When La₂Pb₂S₃OCl₂ [Pm, monoclinic] is calculated with r2SCAN, the frequency of the highest optical mode at Γ in the computed cell is 427.5 cm⁻¹.
We ran HSE06 on ordered LiSn₀.₅Ge₀.₅Se₁.₅S₀.₅ [Cm, monoclinic] and found that its frequency of the highest optical mode at Γ in the computed cell is 366.0 cm⁻¹.
We ran CHGNet 0.3.0+D3(BJ) (machine-learned potential) on HfVI₆ [C2/m, monoclinic] ((0001) biaxial strain, ε∥ = +1.5%, ε⊥ = 0) and found that its frequency of the highest optical mode at Γ in the computed cell is 138.3 cm⁻¹, its strain energy Es is 1.258 meV per atom and its average in-plane stress (tensile positive) is 0.403 GPa.
We ran PBEsol0 on ordered K₀.₅Na₀.₅O₃At [R3, rhombohedral] and found that its frequency of the highest optical mode at Γ in the computed cell is 764.7 cm⁻¹ and its ΔE_mix vs. R3c KO₃At and R3c NaO₃At is 11.46 meV per atom.
When CsCoSe₂ [C2/m, monoclinic] is calculated with PET-OMat-S (machine-learned potential), the frequency of the highest optical mode at Γ in the computed cell is 249.1 cm⁻¹.
We ran MACE-MPA-0 (machine-learned potential) on WVGe [P4/nmm] and found that its frequency of the highest optical mode at Γ in the computed cell is 292.8 cm⁻¹.
When Ba₆Co₂NiGe₃ [Cm, monoclinic] is calculated with r2SCAN (remark: doubtful), the frequency of the highest optical mode at Γ in the computed cell is 187.8 cm⁻¹ and the ΔE_mix vs. R3m Ba₂NiGe and R3m Ba₂CoGe is -9.754 meV per atom.
When MnGa4 [Im-3m] (at 4 GPa) is calculated with MACE-MPA-0 (machine-learned potential), the frequency of the highest optical mode at Γ in the computed cell is 281.0 cm⁻¹.
We ran r2SCAN on Ru₂Ni₃ [C2/m, monoclinic] (remark: doubtful) and found that its frequency of the highest optical mode at Γ in the computed cell is 279.0 cm⁻¹.
We ran r2SCAN+D3(BJ) on ZnPSe₂S [P1̄, triclinic] and found that its frequency of the highest optical mode at Γ in the computed cell is 553.0 cm⁻¹ and its ΔE_mix vs. R3̄ ZnPS₃ and R3̄ ZnPSe₃ is 3.517 meV per atom.
When ordered Sn₀.₂₅Si₀.₂₅Ge₀.₅ [Pmn2₁, orthorhombic] is calculated with PET-OMat-S (machine-learned potential), the frequency of the highest optical mode at Γ in the computed cell is 366.3 cm⁻¹ and the ΔE_mix vs. Pmn21 SnGe₃ and Pmn21 SnSi₃ is 12.87 meV per atom.
When HgIn₂Te₄ [P4̄2m, tetragonal] is calculated with PBEsol, the frequency of the highest optical mode at Γ in the computed cell is 173.6 cm⁻¹.
We ran PBEsol on RbFeS₂ [C2/c, monoclinic] and found that its frequency of the highest optical mode at Γ in the computed cell is 404.3 cm⁻¹ and its maximum site-projected spin moment is 2.495 μB. Experiment gives it an ordered moment of 1.83 μB (for Fe, ordered moment quoted from Bronger and co-workers).
When ordered InAs₀.₂₅P₀.₇₅ [Cm, monoclinic] is calculated with PBEsol, the frequency of the highest optical mode at Γ in the computed cell is 317.7 cm⁻¹ and the ΔE_mix vs. P63mc InP and P63mc InAs is 4.700 meV per atom.
When AgBTeSe [I2₁2₁2₁, orthorhombic] is calculated with LDA, the frequency of the highest optical mode at Γ in the computed cell is 573.1 cm⁻¹.
When Ti₃SnO₈ [Immm, orthorhombic] is calculated with HSE12s, the frequency of the highest optical mode at Γ in the computed cell is 839.0 cm⁻¹.